{"compound": "InGaAl2O6", "space_group": "R3", "method": "LDA", "bulk modulus K [GPa]": 219}
{"compound": "bcc Cr", "method": "r2SCAN", "bulk modulus K [GPa]": 287, "observed": "bulk modulus = 160.3 GPa (293 K)"}
{"compound": "monoclinic InSe", "space_group": "C2/m", "method": "r²SCAN+D3(BJ)-ATM", "remark": "doubtful: it relaxed to a cell whose proportions differ from the given one's by over 8%", "bulk modulus K [GPa]": 28, "observed": "bulk modulus = 44 GPa (equation-of-state fit)"}
{"compound": "CuCoAl2", "space_group": "Fm-3m", "method": "PBE", "bulk modulus K [GPa]": 148}
{"compound": "HfNF", "space_group": "F-43m", "method": "vdW-DF-C09", "bulk modulus K [GPa]": 207}
{"compound": "CoPdCu", "space_group": "P-3m1", "method": "MACE-MPA-0 (machine-learned potential)", "bulk modulus K [GPa]": 165}
{"compound": "TiSnGe2O8", "space_group": "Cmmm", "method": "PBEsol", "bulk modulus K [GPa]": 219}
{"compound": "Mo2Co", "space_group": "Fm-3m", "method": "EAM (force field)", "remark": "doubtful: the cell is unstable against strain in DFT", "bulk modulus K [GPa]": 160}
{"compound": "Cs2AgYI6", "space_group": "P4/mmm", "method": "PET-OMAD-S (machine-learned potential)", "bulk modulus K [GPa]": 15}
{"compound": "TaNbN2", "space_group": "P3m1", "method": "PET-MAD-S 1.6 (machine-learned potential)", "bulk modulus K [GPa]": 239}
{"compound": "R8 Si", "method": "PBEsol", "bulk modulus K [GPa]": 86, "observed": "bulk modulus = 108 GPa (Si-XII (r8), pressure derivative fixed at 5, compression)"}
{"compound": "In2SeS", "space_group": "P-6m2", "method": "PBE+D3(BJ)", "bulk modulus K [GPa]": 28}
{"compound": "Sc2InGaO6", "space_group": "R3", "method": "MACE-MPA-0+D3(BJ) (machine-learned potential)", "bulk modulus K [GPa]": 169}
{"compound": "Ti6PtPd", "space_group": "P4/mmm", "method": "PET-OMat-S (machine-learned potential)", "bulk modulus K [GPa]": 126}
{"compound": "Ag2Bi", "space_group": "R-3m", "method": "PET-OMAD-S (machine-learned potential)", "bulk modulus K [GPa]": 76}
{"compound": "Al2AsSb", "space_group": "P-4m2", "method": "RPBE+D3", "bulk modulus K [GPa]": 60}
{"compound": "YInAl2As4", "space_group": "P4/mmm", "method": "PET-OMAD-S (machine-learned potential)", "bulk modulus K [GPa]": 78}
{"compound": "ZrTi4N5", "space_group": "I4/m", "method": "MACE-MPA-0 (machine-learned potential)", "bulk modulus K [GPa]": 245}
{"compound": "ZrFe6Si6", "space_group": "P6/mmm", "method": "PET-OMat-S (machine-learned potential)", "remark": "not the ground state", "bulk modulus K [GPa]": 183}
{"compound": "Co3Ni", "space_group": "P2/m", "method": "EAM (force field)", "bulk modulus K [GPa]": 215}
{"compound": "GaCu2Zn", "space_group": "P4/mmm", "method": "SevenNet-l3i5 (machine-learned potential)", "bulk modulus K [GPa]": 111}
{"compound": "InGaAsSb", "space_group": "P3m1", "method": "PBE", "bulk modulus K [GPa]": 46}
{"compound": "WMoN2", "space_group": "Pmm2", "method": "PET-OMat-S (machine-learned potential)", "bulk modulus K [GPa]": 354}
{"compound": "CaMg2Sb2", "space_group": "P-3m1", "system": "lattice fixed to that of CaMg2Bi2", "method": "r2SCAN", "bulk modulus K [GPa]": 34}